| Crystal | Symmetry | System | experiment | Functional | Remark | Result |
|---|---|---|---|---|---|---|
| Mg3CdZn2O6 | P3m1 | -0.5% uniaxial strain along [11-20] | - | GGA-PBE | - | average electron effective mass 0.28 mₑ |
| IGZO | R3m | under biaxial strain of +0.75% in the (0001) plane | - | PBE+D3(BJ) | - | E_strain 0.990 meV/atom; mean in-plane stress σ_∥ (positive = tensile) 1.911 GPa |
| K6MnO4 | P63mc | (0001)-layered antiferromagnetic order | - | GGA-PBEsol | - | volume per atom 18 A^3/atom |
| PdNiGe | Amm2 | - | - | r2SCAN meta-GGA | - | formation energy per atom -0.4 eV per atom |
| HfSeTe | - | two-dimensional crystal, cell parameters taken from VSeTe | - | GGA-PBEsol | - | theoretical bandgap energy 0.0 eV |
| PtCu5Al2 | R-3m | pressurized to 2 GPa | - | r2SCAN meta-GGA | - | ΔV/V_0 -1.159 % |
| Sb2AsPO10 | C2 | -2.25% strain applied along the [001] axis | - | revPBE+D3(BJ) | - | m_h* (harmonic average over directions) 2.651 mₑ |
| hcp niobium | - | - | - | PET-OMat-S (machine-learned potential) | - | lowest optical phonon frequency at Γ (imaginary shown as negative) -75.05 1/cm |
| ordered Ga0.75In0.25P0.75Sb0.25 | Pmm2 | - | - | PET-OMAD-S (machine-learned potential) | without LO-TO splitting | ω_max(Γ) 342 1/cm |
| WNbCSi | R3m | - | - | r2SCAN meta-GGA | - | volume per atom 14 A^3/atom |
| Ti3CoPd2Ge3 | Amm2 | - | - | GGA-PBE | - | cell parameter a 3.736 angstrom; b 11.45 angstrom; lattice constant c 6.381 angstrom; density 7.703 g/cm3; nearest-neighbor distance averaged over all atoms 2.495 angstrom; distance from titanium to the closest atom in its first coordination shell 2.646 angstrom |
| ordered NbAs0.5P0.5 | Imm2 | under biaxial strain of -2.25% in the (001) plane | - | LAK | - | density of states within about 0.2 eV of the Fermi energy 0.146 states/eV per atom |
| Mo2Se3Te | P3m1 | - | Mo2Se3Te (alloy, P63/mmc): optical gap = 1.42 eV (1 layer, photoluminescence peak) | GW (G₀W₀@PBE) | - | theoretical E_g^dir 1.478 eV |
| platinum diselenide | - | two-dimensional crystal | - | MACE-MPA-0 (machine-learned potential) | without LO-TO splitting | ω_max(Γ) 208 1/cm |
| Re2Se3Te | P3m1 | - | - | PBE+rVV10L | - | volume per atom 22 A^3/atom |
| PbZn3Se2Te2 | Cm | +2.4% equibiaxial strain in (010), other strain components zero | - | PBE+D3 | - | E_strain 8.005 meV/atom; mean in-plane stress σ_∥ (positive = tensile) 1.702 GPa |
| Sr2ZnMoO6 | I4/m | - | volume = 12.46 Å³/atom (diffraction) | r2SCAN+D3(BJ) | - | volume per atom 12 A^3/atom |
| wurtzite indium arsenide | - | under biaxial strain of +3% in the (0001) plane | InAs (P63mc): highest zone-centre phonon = 217.2 cm⁻¹ (nanostructure, 78 K, Raman scattering) | GGA-PBE | without LO-TO splitting | ω_max(Γ) 194 1/cm |
| In2HfMnSi2 | P-3m1 | - | - | PW91 | - | magnetization M 0.5 μB per atom |
| ordered Cd0.75Zn0.25Se | P-43m | - | - | GGA-PBEsol | - | arithmetic mean of the Voigt and Reuss shear moduli 17.84 GPa; polycrystalline Young's modulus (Hill) 48.31 GPa; single-crystal elastic constant C11 69.31 GPa; single-crystal elastic constant C12 48.24 GPa; single-crystal elastic constant C44 25.38 GPa |
| Ga5AlN6 | R3 | +0.5% strain applied along the [0001] axis | - | r2SCAN meta-GGA | - | average transverse strain -0.095 % |
| ordered Si0.5Ge0.5 | I-4m2 | - | - | GGA-PBE | - | volume per atom 22 A^3/atom |
| wurtzite indium phosphide | - | - | InP (cubic, F-43m): bulk modulus = 71 GPa | GFN1-xTB (tight binding) | - | bulk modulus B_0 68 GPa |
| calcite-type vanadium borate | - | spin-restricted | - | optB86b-vdW | - | density of states within about 0.2 eV of the Fermi energy 1.440 states/eV per atom |
| Ca6BiSbN2 | Fm-3m | - | - | GGA-PBEsol | - | volume per atom 22 A^3/atom |
| wurtzite magnesium oxide | - | - | MgO (Fm-3m): Poisson's ratio = 0.18 (295 K, Voigt-Reuss-Hill average of measured elastic constants), Debye temperature = 946 K (limit as T approaches 0 K); MgO (rock salt, Fm-3m): longitudinal speed of sound = 9.708 km/s (298 K, Hill average of single-crystal elastic constants, ultrasonic pulse), transverse speed of sound = 6.039 km/s (293 K, Hill average of single-crystal constants, resonance) | GGA-PBEsol | - | single-crystal elastic constant C33 105.1 GPa; single-crystal elastic constant C44 61.55 GPa; Poisson's ratio (Voigt–Reuss–Hill average) 0.339; longitudinal acoustic velocity (polycrystalline average) 7.716 km/s; polycrystalline transverse sound velocity 3.811 km/s; elastic Debye temperature θ_D 559.0 K |
| ordered Sn0.25Si1.75GeC | P3m1 | pressurized to 10 GPa | - | GGA-PBEsol | doubtful: the cells may differ in a second way, such as a distortion that only some of them made, so their differences needn't come from the stated change | density of states within about 0.4 eV of the Fermi energy 0.283 states/eV per atom |
| ZnSnPAs | I212121 | - | - | MACE-MPA-0+D3(BJ) (machine-learned potential) | - | arithmetic mean of the Voigt and Reuss shear moduli 29.17 GPa; polycrystalline Young's modulus (Hill) 77.38 GPa; Poisson's ratio (Voigt–Reuss–Hill average) 0.326; longitudinal acoustic velocity (polycrystalline average) 4.733 km/s; polycrystalline transverse sound velocity 2.404 km/s; elastic Debye temperature θ_D 278.7 K |
| ordered Ta0.5Nb0.5N | P-6 | shear strain of +1.5% between the [11-20] and [1-100] directions | - | GGA-PBEsol | - | density of states within about 0.4 eV of the Fermi energy 0.128 states/eV per atom; E_strain 1.242 meV/atom; shear stress τ 2.361 GPa |
| Y2PbSnO6 | R32 | - | - | optB88-vdW | - | average electron effective mass 8.49 mₑ |
| Ta3TiP4 | Pm-3m | - | - | PET-OMat-S (machine-learned potential) | without LO-TO splitting | ω_max(Γ) 342 1/cm |
| Ge3SiO8 | C2/m | -2.4% uniaxial strain along [100], other dimensions held | - | GGA-PBEsol | - | nearest-neighbor distance averaged over all atoms 1.814 angstrom; distance from silicon to the closest atom in its first coordination shell 1.779 angstrom; longest Si–X distance (X = first-shell neighbor) 1.807 angstrom |